DFT results

* karrooite (magnesium dititanate), Ge_{Mg} center, substituted fraction x = 1/6: GFN1-xTB (tight binding) (remark: doubtful) calculated largest eigenvalue gap in the neighborhood of the Fermi level 1.170 eV [measured: undoped MgTi2O5 (Cmcm): band gap = 3.6 eV (298 K)]
* zinc blende cadmium monosulfide, Si_{S} center, substituted fraction x = 1/16: DD-PBE0 calculated largest eigenvalue gap in the neighborhood of the Fermi level 0.557 eV, calculated occupied-unoccupied gap 0.000 eV, net spin magnetic moment per cell 2 Bohr magnetons, maximum atom-resolved spin moment 0.376 Bohr magnetons [measured: undoped CdS (sphalerite, F-43m): band gap = 2.42 eV (298 K)]
* ZrTiGe4O12 in C2: LC-ωPBE calculated largest eigenvalue gap in the neighborhood of the Fermi level 10.98 eV, calculated occupied-unoccupied gap 10.98 eV
* Ba2MgO3 in C2/c, S substituting for O (site 1 of 4), 1 in 12: RS-DDH calculated largest eigenvalue gap in the neighborhood of the Fermi level 5.563 eV, calculated occupied-unoccupied gap 5.563 eV
* CsVS2O8 in P-3, trigonal, neutral S_{i} center, calculated in a cell of 36 atoms: HSE06 (remark: doubtful) calculated largest eigenvalue gap in the neighborhood of the Fermi level 2.794 eV
* MgS (magnesium monosulfide) in P42/mnm, tetragonal: LDA calculated largest eigenvalue gap in the neighborhood of the Fermi level 3.143 eV, calculated occupied-unoccupied gap 3.143 eV
* naquite (iron monosilicide): HSEsol calculated largest eigenvalue gap in the neighborhood of the Fermi level 1.429 eV, calculated occupied-unoccupied gap 1.429 eV [measured: band gap = 0.06 eV (B20, approximate value)]
* NaBe4As3 in R-3m, rhombohedral, neutral Vac_{Be} center (4-fold site), calculated in a cell of 32 atoms: MN15-L calculated largest eigenvalue gap in the neighborhood of the Fermi level 1.034 eV, calculated occupied-unoccupied gap 0.000 eV
* Sn2PtS6, neutral Vac_{Sn} center in a sheet, calculated in a cell of 27 atoms: GAM calculated largest eigenvalue gap in the neighborhood of the Fermi level 0.953 eV, calculated occupied-unoccupied gap 0.953 eV
* TiSn4S7Se3 in P3m1, trigonal, P_{Se} center (site 1 of 3), 11.1% P substitution: HLE16 calculated largest eigenvalue gap in the neighborhood of the Fermi level 0.439 eV, calculated occupied-unoccupied gap 0.000 eV
* Pt3SnSeS7 in Cm, monoclinic: rev-vdW-DF2 calculated largest eigenvalue gap in the neighborhood of the Fermi level 0.654 eV, calculated occupied-unoccupied gap 0.654 eV
* NiC2O4 in P21/c, Co substituting for Ni, 1 in 4: r2SCAN+rVV10 (remark: not the ground state) calculated largest eigenvalue gap in the neighborhood of the Fermi level 1.813 eV, calculated occupied-unoccupied gap 1.813 eV
* Li2UMo2O10 in P-1, triclinic, neutral Vac_{O} center (site 2 of 5), calculated in a cell of 30 atoms: HSEsol calculated largest eigenvalue gap in the neighborhood of the Fermi level 2.639 eV, calculated occupied-unoccupied gap 1.906 eV
* wolframite-type magnesium molybdate, Na_{Mo} center, substituted fraction x = 1/4: RS-DDH calculated largest eigenvalue gap in the neighborhood of the Fermi level 3.222 eV, calculated occupied-unoccupied gap 3.222 eV, net spin magnetic moment per cell 5 Bohr magnetons, maximum atom-resolved spin moment 0.868 Bohr magnetons [measured: MgMoO4 (C2/m): optical gap = 4.97 eV (the energy at which the edge's Urbach tails converge, from 100 to 500 K, by optical absorption, on a single crystal)]
* Rb2NaTlF6 in Fm-3m: DD-r2SCANH calculated largest eigenvalue gap in the neighborhood of the Fermi level 8.986 eV, calculated occupied-unoccupied gap 8.986 eV
* ZrRhAs in F-43m, cubic, neutral Vac_{As} center, calculated in a cell of 24 atoms: r2SCAN calculated largest eigenvalue gap in the neighborhood of the Fermi level 0.581 eV, calculated occupied-unoccupied gap 0.000 eV
* HfGeO4 (hafnium germanate) in I41/amd, tetragonal, In_{Ge} center, substituted fraction x = 1/8: r2SCAN+D3(BJ)-ATM calculated largest eigenvalue gap in the neighborhood of the Fermi level 4.640 eV, calculated occupied-unoccupied gap 0.000 eV
* Al2CO in I-42d: N12-SX calculated largest eigenvalue gap in the neighborhood of the Fermi level 2.727 eV, calculated occupied-unoccupied gap 2.727 eV
* SrSi2-type barium silicide: LC-ωPBE (remark: doubtful) calculated largest eigenvalue gap in the neighborhood of the Fermi level 4.421 eV, calculated occupied-unoccupied gap 4.421 eV [measured: BaSi2 (phase not stated): band gap = 1.3 eV (indirect, approximate)]
* NaMnSi2O6 in C2/c, neutral Na vacancy, 40-atom cell: r2SCANh calculated largest eigenvalue gap in the neighborhood of the Fermi level 1.616 eV, calculated occupied-unoccupied gap 1.616 eV, net spin magnetic moment per cell 15 Bohr magnetons, maximum atom-resolved spin moment 3.491 Bohr magnetons
* GaAl3Sb4 in Cc, monoclinic, Cd_{Al} center (site 1 of 3), substituted fraction x = 1/12: HSE06 calculated largest eigenvalue gap in the neighborhood of the Fermi level 1.258 eV, calculated occupied-unoccupied gap 0.000 eV
* Mg3BN3 in P4/mmm, P substituting for B, 1 in 8: HISS calculated largest eigenvalue gap in the neighborhood of the Fermi level 0.916 eV, calculated occupied-unoccupied gap 0.000 eV, maximum atom-resolved spin moment 0.140 Bohr magnetons
* Nb4Co5Sb5 in I-4, tetragonal: HSE06 calculated largest eigenvalue gap in the neighborhood of the Fermi level 1.499 eV, calculated occupied-unoccupied gap 1.499 eV
* InGaPAs in P2: DD-r2SCANH calculated largest eigenvalue gap in the neighborhood of the Fermi level 1.190 eV, calculated occupied-unoccupied gap 1.190 eV
* In3Ga2AlN6 in P2: DD-PBE0 calculated largest eigenvalue gap in the neighborhood of the Fermi level 1.588 eV, calculated occupied-unoccupied gap 1.588 eV
* BaMgS2O8 in R-3, Te substituting for S, 1 in 8: GW (G0W0 from r2SCAN) calculated largest eigenvalue gap in the neighborhood of the Fermi level 6.930 eV, calculated occupied-unoccupied gap 6.930 eV
* wadsleyite (Mg2SiO4) in Imma, Mn substituting for Mg (site 1 of 3), 1 in 8: PBEsol calculated largest eigenvalue gap in the neighborhood of the Fermi level 1.278 eV, calculated occupied-unoccupied gap 1.278 eV [measured: undoped Mg2SiO4 (forsterite, Pnma): band gap = 8.8 eV (298 K, approximate value)]
* Ca3C3Cl2 in Cmcm, B substituting for C (4-fold site), 8.33% B: r2SCAN calculated largest eigenvalue gap in the neighborhood of the Fermi level 1.105 eV, calculated occupied-unoccupied gap 0.037 eV
* MgLa2ZrO6 in P21/c, Sc substituting for Zr, 1 in 4: r2SCAN+D3(BJ)-ATM calculated largest eigenvalue gap in the neighborhood of the Fermi level 4.779 eV, calculated occupied-unoccupied gap 0.000 eV
* KCrC4H4O10 in C2/m, monoclinic, neutral Vac_{O} center (site 3 of 3), calculated in a cell of 40 atoms: HSE06 calculated largest eigenvalue gap in the neighborhood of the Fermi level 2.820 eV, calculated occupied-unoccupied gap 2.820 eV, net spin magnetic moment per cell 6 Bohr magnetons, maximum atom-resolved spin moment 2.896 Bohr magnetons
* Zn2GeO4 (zinc orthogermanate) in I41/amd, tetragonal, Sn_{Ge} center, substituted fraction x = 1/4: HSE06 (remark: doubtful) calculated largest eigenvalue gap in the neighborhood of the Fermi level 3.029 eV [measured: undoped Zn2GeO4 (R-3): band gap = 4.68 eV]
* Sr4OCl6 (strontium oxide chloride) in P63mc, hexagonal, K_{Sr} center (10-fold site), substituted fraction x = 1/16: HSE06 calculated largest eigenvalue gap in the neighborhood of the Fermi level 4.065 eV, calculated occupied-unoccupied gap 1.913 eV, net spin magnetic moment per cell 1 Bohr magnetons, maximum atom-resolved spin moment 0.904 Bohr magnetons